Computed values

r²SCAN predicts that a (100)-oriented surface of InGa$_4$As$_5$ [I-4m2] (6.1 Å film) has an electron affinity of 4.7 eV.
GGA-PBEsol predicts that Al$_4$B$_2$N$_2$AsP$_3$ [P1] has a calculated energy gap of 0.2 eV.
r²SCAN gives N$_{\mathrm{O}}$ in Ag$_2$AsOF$_5$ [Imm2] (1 in 4) a net spin magnetic moment per cell of 1 Bohr magnetons and a highest spin moment of any atom of 0.641 Bohr magnetons.
In the lab, CsPbI3 (Pnma) shows a volume of 44.51 Å³/atom (295 K, diffraction). r²SCAN gives black orthorhombic CsPbI$_3$ a cell volume per atom of 47 Å3/atom.
r²SCAN gives a (110)-oriented surface of Heusler MgPd$_2$Sb (11.4 Å film) a nearest-neighbor distance averaged over all atoms of 2.734 Å, a film thickness t from the outermost nuclear positions of 9.455 Å and a minimum nearest-neighbour distance of 2.658 Å.
r²SCAN gives the (11-20) surface of SrYAu2Zn2 [P-3m1] (4.5 Å film) a specific surface energy of 1.1 J/m².
PBEsol+DMFT predicts that Co$_{\mathrm{Fe}}$ in V$_2$MoFe [P4/mmm] (1 in 8) (remark: doubtful: the result may owe much to the strain of another method's geometry) has a largest screened d-shell local moment in the paramagnetic phase of 0.606 Bohr magnetons and a highest instantaneous on-site magnetic moment of the d electrons of 1.875 Bohr magnetons.
GGA-PBEsol gives a (001)-oriented surface of beta-BiFeO$_3$ [Pnma] (10.7 Å film) (remark: not the ground state) a magnetization M of 0.7 μ_B/atom.
PET-OMat-S (machine-learned potential) gives V$_{\mathrm{Bi}}^{×}$ in Ca$_2$SnBi$_4$ [I4/mmm] (28-atom cell, from the pure elements) a formation enthalpy of 0.5 eV.
optPBE-vdW gives Zr substituting for Y in Y2Fe3Al [R-3m] (1 in 8) a density of states within about 0.4 eV of the Fermi energy of 0.952 states/eV per atom, a spin polarization near the Fermi level of -18.76 %, a net spin magnetic moment per cell of 14 Bohr magnetons and a highest spin moment of any atom of 1.520 Bohr magnetons.
HSE predicts that BaNi$_2$Si [Pmmn] has a density of states within about 0.2 eV of the Fermi energy of 0.328 states/eV per atom.
GGA-PBEsol gives Cd$_{\mathrm{Tl}}$ (next to 3 F and 3 O) in Tl$_3$TeO$_3$F$_3$ [R3] (1 in 9) a net spin magnetic moment per cell of 1 Bohr magnetons and a highest spin moment of any atom of 0.188 Bohr magnetons.
r²SCAN gives a (101)-oriented surface of MoCo$_3$Al$_2$ [P4/mmm] (7.9 Å film) a specific surface energy of 3.0 J/m².
r²SCAN predicts that a neutral Sc-on-Co antisite in Sc4RuCo [I422] (24-atom cell) has a density of states within about 0.4 eV of the Fermi energy of 1.014 states/eV per atom.
r2SCAN+D3(BJ) predicts that S$_{\mathrm{Se}}^{×}$ (next to 2 Cu and 2 In) in Cu$_2$InSe$_2$S [Cc] (36-atom cell, from the pure elements) has a formation enthalpy of -0.3 eV.
HSE gives a (001)-oriented surface of TaCu [P4/nmm] (15.1 Å film) a calculated energy gap of 0.0 eV.
GGA-PBEsol gives Ga$_{\mathrm{In}}$ (site 1 of 2) in In$_3$AlP$_4$ [I-42m] (1 in 12) a substitution energy E$_{sub}$ of -0.3 eV.
DSH gives Cs$_2$UO$_2$Cl$_4$ [C2/m] a calculated widest DOS gap near the Fermi level E$_F$ of 7.053 eV and a calculated energy gap between occupied and unoccupied states of 7.053 eV.
r²SCAN predicts that Cd$_{\mathrm{Pd}}$ (next to 4 Cu, 5 Pd and 3 Y) in Y$_2$Pd$_5$Cu$_5$ [Pmmm] (1 in 10) has an a-axis length of 4.327 Å, a unit-cell edge length b of 5.027 Å, a lattice constant c of 8.991 Å, a ⟨d⟩ from the doped site to its 12 NNs of 2.834 Å and a per-atom volume change ΔV/V$_0$ of 1.582 %.
SG4 gives a (100)-oriented surface of Zr$_2$PdSi$_2$ [Immm] (7.6 Å film) a work function Φ of 3.8 eV.
AM05 predicts that SnGe [R-3m] has a density of states within about 0.4 eV of the Fermi energy of 0.112 states/eV per atom.
EAM (force field) predicts that the (311) surface of Pd3Ag [Pm-3m] (10.6 Å film) has a specific surface energy of 1.6 J/m².
HSE predicts that a (110)-oriented surface of Mg$_4$ZrAg$_5$ [P4/mmm] (6.8 Å film) has a work function Φ of 3.9 eV.
GGA-PBEsol predicts that a (0001)-oriented surface of Sr$_3$MnN$_3$ [P6$_3$/m] (10.4 Å film) has a work function Φ of 2.6 eV.